First-principles data

rVV10+SOC run on cubic Laves phase HfMo2 (remark: without LO-TO splitting) finished: highest zone-center phonon = 335 cm-1
PBEsol run on NbGa12 (Im-3) (remark: without LO-TO splitting) finished: highest zone-center phonon = 202 cm-1
PBEsol run on cubic InSn2TaO6 (Fm-3m, cubic) (remark: without LO-TO splitting) finished: highest zone-center phonon = 864 cm-1
PBEsol run on rhombohedral ZnInAsSe (R3m, rhombohedral) (remark: without LO-TO splitting) finished: highest zone-center phonon = 231 cm-1
SevenNet-0 (machine-learned potential) run on La4MnPdN4 (Cmmm) (remark: without LO-TO splitting) finished: highest zone-center phonon = 481 cm-1
PET-OMAD-S (machine-learned potential) run on Pb2Si2CGe3 (Cmm2) (remark: without LO-TO splitting) finished: highest zone-center phonon = 834 cm-1
HSE06 run on NaCl-type InAs (remark: without LO-TO splitting) finished: highest zone-center phonon = 108 cm-1 [observed: InAs (F-43m): highest zone-centre phonon = 217 cm⁻¹ (at room temperature, by Raman scattering)]
EAM (force field) run on orthorhombic ZrCo5 (Cmmm, orthorhombic) (remark: without LO-TO splitting) finished: highest zone-center phonon = 302 cm-1
PBEsol run on trigonal UBi2O6 (P-3m1, trigonal), +1.5% (0001) biaxial strain (remark: without LO-TO splitting) finished: highest zone-center phonon = 637 cm-1
PET-OMat-S (machine-learned potential) run on monoclinic PtCoNi2B4 (Pm, monoclinic) (remark: without LO-TO splitting) finished: highest zone-center phonon = 706 cm-1
vdW-DF2 run on GeC (P63/mmc), -1.2% uniaxial strain along [0001] (remark: without LO-TO splitting) finished: highest zone-center phonon = 778 cm-1
r2SCAN+D3(BJ) run on C6H2Br2N2O (P212121), at 1 GPa (remark: without LO-TO splitting) finished: highest zone-center phonon = 3221 cm-1
LDA run on rhombohedral CsTcBr6 (R-3m, rhombohedral) (remark: without LO-TO splitting) finished: highest zone-center phonon = 245 cm-1
PBEsol run on tetragonal Ca5PdAu4 (P4/mmm, tetragonal) (remark: without LO-TO splitting) finished: highest zone-center phonon = 227 cm-1
PET-OMat-S (machine-learned potential) run on hexagonal Hf2CrN (P6_3/mmc, hexagonal) (remark: not the ground state; without LO-TO splitting) finished: highest zone-center phonon = 475 cm-1
HSE06 run on tetragonal V2Ir (I4/mmm, tetragonal) (remark: without LO-TO splitting) finished: highest zone-center phonon = 387 cm-1
HSE03 run on tetragonal TiZnIn2 (P4/mmm, tetragonal) (remark: without LO-TO splitting) finished: highest zone-center phonon = 237 cm-1
SevenNet-l3i5 (machine-learned potential) run on monoclinic Ag4AlGa3Te8 (C2, monoclinic) (remark: without LO-TO splitting) finished: highest zone-center phonon = 284 cm-1
HSE06 run on rhombohedral NbTaCo3Ir (R3m, rhombohedral) (remark: doubtful; without LO-TO splitting) finished: highest zone-center phonon = 381 cm-1
PET-OMat-S (machine-learned potential) run on tetragonal Co3Sn2Sb (P4/mmm, tetragonal) (remark: without LO-TO splitting) finished: highest zone-center phonon = 166 cm-1
MACE-MPA-0 (machine-learned potential) run on monoclinic ReMoPBi3 (Cm, monoclinic) (remark: without LO-TO splitting) finished: highest zone-center phonon = 268 cm-1
PET-OMAD-S (machine-learned potential) run on tetragonal MoRu4Al3 (P4/mmm, tetragonal) (remark: without LO-TO splitting) finished: highest zone-center phonon = 371 cm-1
PBEsol run on tetragonal Sr2PbO4 (I4/mmm, tetragonal) (remark: without LO-TO splitting) finished: highest zone-center phonon = 632 cm-1
PET-OMat-S (machine-learned potential) run on orthorhombic TaIr2 (Cmcm, orthorhombic) (remark: without LO-TO splitting) finished: highest zone-center phonon = 189 cm-1
PBEsol run on monoclinic Pb2BiTaO6 (C2/m, monoclinic) (remark: without LO-TO splitting) finished: highest zone-center phonon = 743 cm-1
HSE06 run on trigonal PtIr2Si2 (P-3m1, trigonal) (remark: without LO-TO splitting) finished: highest zone-center phonon = 376 cm-1
PET-OMat-S (machine-learned potential) run on orthorhombic Ta2Nb2Ru5 (Immm, orthorhombic) (remark: without LO-TO splitting) finished: highest zone-center phonon = 239 cm-1
PET-MAD-S 1.6 (machine-learned potential) run on rhombohedral Zr2V2C3N (R-3m, rhombohedral) (remark: without LO-TO splitting) finished: highest zone-center phonon = 691 cm-1
rVV10 run on triclinic C24H12Cl6 (P-1, triclinic) (remark: without LO-TO splitting) finished: highest zone-center phonon = 3177 cm-1
PBEsol run on 36H-SiC, +0.5% (0001) biaxial strain (remark: without LO-TO splitting) finished: highest zone-center phonon = 944 cm-1 [observed: unstrained SiC (3C (zinc blende), F-43m): highest zone-centre phonon = 797.5 cm⁻¹ (292 K, FTIR reflectance)]
PBEsol run on InGaB2N4 (I-42m) (remark: without LO-TO splitting) finished: highest zone-center phonon = 897 cm-1
rVV10 run on triclinic C4H5BrN2O (P-1, triclinic), pressurized to 3 GPa (remark: without LO-TO splitting) finished: highest zone-center phonon = 3505 cm-1